Crystal & Symmetry & System & Theory & Result & measured \\
\hline
NiO & R3̄m, No. 166 & -1.5% uniaxial deformation along [112̄0] & DFT-HSE06 & V/N 9.0 A^3/atom & unstrained NiO (Fm-3m): volume 9.11 Å³/atom (diffraction) \\
Lu₂O₄Sr & Fd3̄m, No. 227 & - & DFT-r2SCAN & V/N 15.8 A^3/atom & - \\
OTi₃ & R3̄c, No. 167 & - & DFT-PBEsol & V/N 13.3 A^3/atom & OTi3 (P-31c): volume 13.72 Å³/atom (diffraction) \\
Li₃O₄Rh & Cmmm, No. 65 & (010) biaxial strain, ε = -1% & DFT-HSE06 & Γ-point frequency of the computational cell's topmost phonon branch 716.1 cm⁻¹; highest spin moment of any atom 0.984 μ_B; strain energy per atom 0.956 meV per atom; average in-plane stress (tensile positive) -1.779 GPa & - \\